Calculated properties

At the PBEsol level, Sr2TiRuO6 (P4/mmm) (remark: doubtful) shows a net magnetic moment μ of 0.05 μB/atom.
According to revPBE, orthorhombic Fe3Co2Pd (Cmmm) has a net magnetic moment μ of 2.08 μB/atom.
According to PBEsol, orthorhombic Pt3Co2Ni (Cmmm) has a net magnetic moment μ of 0.93 μB/atom.
At the LDA level, alpha-MnAs (P63/mmc) shows a net magnetic moment μ of 1.28 μB/atom. Measurements on it find a saturation moment per atom of 1.7 μB (hexagonal NiAs-type, single crystal, 0 K, magnetization).